Computed values

WP (P-6m2, hexagonal); r2SCAN meta-GGA; cell volume per atom: 14.5 Å³/atom; vs experiment: WP (Pnma): volume 14.39 Å³/atom (diffraction)
In5As3Se3 (Cm, monoclinic); HSE06 hybrid DFT; cell volume per atom: 29.6 Å³/atom
La2HfO5 (Pnma, orthorhombic); HSE06 hybrid DFT; cell volume per atom: 15.5 Å³/atom
Ca3BN3 (P4/mmm, tetragonal); r2SCAN+rVV10; cell volume per atom: 14.4 Å³/atom; vs experiment: volume 14.78 Å³/atom (diffraction)